Calculated properties

| Formula | Symmetry | Case | Functional | Remark | Result | experiment |
|---|---|---|---|---|---|---|
| In (indium metal) | - | (110) slab, approximately 10 Å thick | PBE | - | electronic density of states near the Fermi level (within about 0.2 eV) 0.470 states/eV per atom | - |
| AlP (aluminium phosphide) | - | (110) slab, around 10 angstroms thick, outermost phosphorus swapped out for antimony | PBEsol | - | electronic density of states near the Fermi level (within about 0.2 eV) 0.097 states/eV per atom | - |
| YCl (yttrium monochloride) | R3̄m | ultrathin sheet, number of layers: 1 | r2SCAN+rVV10 | - | electronic density of states near the Fermi level (within about 0.2 eV) 1.697 states/eV per atom | - |
| ZrRu₂(101̄0) surface | P6₃/mmc | 13.3 Å thin film | PBEsol | - | electronic density of states near the Fermi level (within about 0.2 eV) 1.304 states/eV per atom | - |
| TaSi | P63/mmc | (0001) surface, 4.9 Å film | PBE | doubtful | electronic density of states near the Fermi level (within about 0.2 eV) 0.939 states/eV per atom | - |
| PbGe(110) surface | F4̄3m | 13.6 Å thin film | LDA | doubtful | electronic density of states near the Fermi level (within about 0.2 eV) 0.242 states/eV per atom | - |
| hcp cobalt metal | P6₃/mmc | - | PW91 | - | electronic density of states near the Fermi level (within about 0.2 eV) 0.891 states/eV per atom; spin polarization near E_F -64.58 %; maximum local spin moment 1.681 Bohr magnetons | ordered moment 1.71 μB (powder, for Co) |
| B2CTe | R3m | sheet, 1 layer | optB86b-vdW | - | electronic density of states near the Fermi level (within about 0.2 eV) 0.191 states/eV per atom | - |
| IrCoNiSi6 | Imm2 | - | PBE | - | electronic density of states near the Fermi level (within about 0.2 eV) 0.263 states/eV per atom | - |
| Janus PtSSe | - | ultrathin sheet, 5 ML | LDA | doubtful | electronic density of states near the Fermi level (within about 0.2 eV) 0.180 states/eV per atom | - |
| Au | Im-3m | (001) surface, 5.0 Å film | r2SCAN | - | electronic density of states near the Fermi level (within about 0.2 eV) 0.265 states/eV per atom | - |
| La₃Sn₇(100) surface | Cmmm | 6.8 Å thin film | r2SCAN | - | electronic density of states near the Fermi level (within about 0.2 eV) 0.562 states/eV per atom | - |
| AgAu2 | Immm | (010) surface, 10.2 Å film | PBEsol | - | electronic density of states near the Fermi level (within about 0.2 eV) 0.270 states/eV per atom | - |
| ordered CdS₀.₅Se₀.₅(110) surface | P4/mmm | 11.1 Å thin film | LDA | doubtful | electronic density of states near the Fermi level (within about 0.2 eV) 0.130 states/eV per atom | - |
| ordered PtGe₀.₅Si₀.₅ | Pmc2₁ | - | r2SCAN | - | electronic density of states near the Fermi level (within about 0.2 eV) 0.209 states/eV per atom | - |
| TiSi (titanium monosilicide) | Cmmm | (010) surface, 8.2 Å thin film | r2SCAN+rVV10 | - | electronic density of states near the Fermi level (within about 0.2 eV) 0.751 states/eV per atom | - |
| Ga (elemental gallium) | - | (010) slab, approximately 12 Å thick | PBE+D3(BJ) | - | electronic density of states near the Fermi level (within about 0.2 eV) 0.563 states/eV per atom | - |
| NiPS₄ | C2/m | ultrathin sheet, 2 ML | r2SCAN+rVV10 | - | electronic density of states near the Fermi level (within about 0.2 eV) 0.277 states/eV per atom; maximum local spin moment 0.879 Bohr magnetons | - |
| rock-salt TiN | Fm-3m | (001) surface, 14.7 Å film | PBE | - | electronic density of states near the Fermi level (within about 0.2 eV) 0.448 states/eV per atom | - |
| monoclinic molybdenum(IV) telluride | - | ultrathin sheet, number of layers: 1 | LDA | - | electronic density of states near the Fermi level (within about 0.2 eV) 0.269 states/eV per atom | - |
| ordered Pt₂Ge₀.₅Si₀.₅ | C2/m | - | PBEsol | - | electronic density of states near the Fermi level (within about 0.2 eV) 0.251 states/eV per atom; isotropic shear modulus μ (Hill approximation) 65.95 GPa; VRH-averaged elastic modulus E 179.5 GPa | - |
| NiSeS(001) surface | P2₁/c | 11.4 Å thin film | PBE | - | electronic density of states near the Fermi level (within about 0.2 eV) 0.763 states/eV per atom | - |
| LaIrGe₃(100) surface | I4mm | 4.5 Å thin film | r2SCAN | - | electronic density of states near the Fermi level (within about 0.2 eV) 0.641 states/eV per atom | - |
| Ag2CuSn | Pmn21 | (100) surface, 9.2 Å film | PBEsol | - | electronic density of states near the Fermi level (within about 0.2 eV) 0.268 states/eV per atom | - |
| HfTi4N5 | Immm | (001) surface, 15.1 Å film | PBE | - | electronic density of states near the Fermi level (within about 0.2 eV) 0.457 states/eV per atom | - |
| CoAg(112̄0) surface | P6̄m2 | 4.0 Å thin film | PBEsol | - | electronic density of states near the Fermi level (within about 0.2 eV) 1.006 states/eV per atom; spin polarization near E_F -63.87 %; maximum local spin moment 1.908 Bohr magnetons | - |
| CuAu3 | Pm-3m | (111) surface, 9.2 Å film | PBE | doubtful | electronic density of states near the Fermi level (within about 0.2 eV) 0.275 states/eV per atom | - |
| Ti2NbCN2 | P-3m1 | (10-10) surface, 5.3 Å film | optB88-vdW | - | electronic density of states near the Fermi level (within about 0.2 eV) 0.801 states/eV per atom | - |
| Ir₃Rh(100) surface | I4/mmm | 7.6 Å thin film | PBE | - | electronic density of states near the Fermi level (within about 0.2 eV) 1.573 states/eV per atom | - |
| AuGa(001) surface | Pnma | 16.1 Å thin film | optB88-vdW | doubtful | electronic density of states near the Fermi level (within about 0.2 eV) 0.354 states/eV per atom | - |
| PdNiGe | P4/nmm | - | r2SCAN | - | electronic density of states near the Fermi level (within about 0.2 eV) 0.160 states/eV per atom | - |
| WC-type MoN | P-6m2 | (11-20) surface, 4.3 Å film | PBE | - | electronic density of states near the Fermi level (within about 0.2 eV) 0.757 states/eV per atom | - |